First-principles data

SnAg₂SeTe₂ [Cmc2₁]
functional: PBEsol
V/N: 30.5 A^3/atom

MgPb₄S₅ [R-3m]
functional: HISS
V/N: 24.5 A^3/atom

AlPdCaGe [R3m]
functional: PET-MAD-S 1.6 (machine-learned potential)
V/N: 20.8 A^3/atom

Nb₃Ti [Fm-3m]
functional: vdW-DF-cx
V/N: 17.3 A^3/atom

Ni₂MoP₂ [P-3m1]
functional: WC
V/N: 12.9 A^3/atom

Sn₃S₂Se₄ [P-3m1], biaxial ε∥ = +3%, (0001) plane
functional: rVV10
remark: doubtful: it relaxed to a cell whose proportions differ from the given one's by over 8%
V/N: 26.3 A^3/atom

Hf₄CO [P2/m]
functional: HSE06
V/N: 15.9 A^3/atom

Ca₂LiPO [P4/mmm]
functional: LDA
V/N: 16.3 A^3/atom

ordered InSb₀.₆As₀.₄ [C2]
functional: PET-OMAD-S (machine-learned potential)
V/N: 31.9 A^3/atom

AuRb₃Cl₂ [Immm]
functional: r2SCAN
V/N: 38.1 A^3/atom

Ta2CrMn2Co [C2/m]
functional: HSE06
V/N: 12.8 A^3/atom

cubic spinel In₂CdO₄, biaxial ε∥ = +2.4%, (111) plane
functional: PBEsol
V/N: 14.2 A^3/atom
observed: unstrained In2CdO4 (Fd-3m): volume = 13.75 Å³/atom (diffraction)

Li₂La₂Mg₂Si₃Ge [C2]
functional: HSE06
V/N: 20.8 A^3/atom

AuAlTe2 [I-42d]
functional: revM06
V/N: 30.0 A^3/atom

ScNbMoGa [P4mm], -0.5% biaxial strain in the (110) plane
functional: r2SCAN-L
V/N: 17.5 A^3/atom

HgPdZr₄ [P4/mmm]
functional: r2SCAN+rVV10
V/N: 21.0 A^3/atom

In₄CuIr [P4/mmm]
functional: r2SCAN+rVV10
V/N: 21.0 A^3/atom

Ti3Mn [Immm], at 3 GPa
functional: PBEsol
V/N: 14.4 A^3/atom

Cd2I3Cl3 [C2], +3% biaxial strain in the (001) plane
functional: PET-OMAD-S (machine-learned potential)
remark: doubtful: it relaxed to a cell whose proportions differ from the given one's by over 8%
V/N: 41.7 A^3/atom

InZn₂PdBa [Imm2], at 2 GPa
functional: rev-vdW-DF2
V/N: 23.1 A^3/atom

ordered Cd₀.₈Hg₀.₂S [I-4m2]
functional: LDA
V/N: 24.2 A^3/atom

PbSr₂O₄ [P2₁/m]
functional: AM05
V/N: 19.0 A^3/atom
observed: PbSr2O4 (Pbam): volume = 15.47 Å³/atom (diffraction)

VAlGaInAs₄ [Pm]
functional: r2SCAN+D3(BJ)
V/N: 24.0 A^3/atom

GaAl₂P₃ [P3m1]
functional: PBEsol
V/N: 20.3 A^3/atom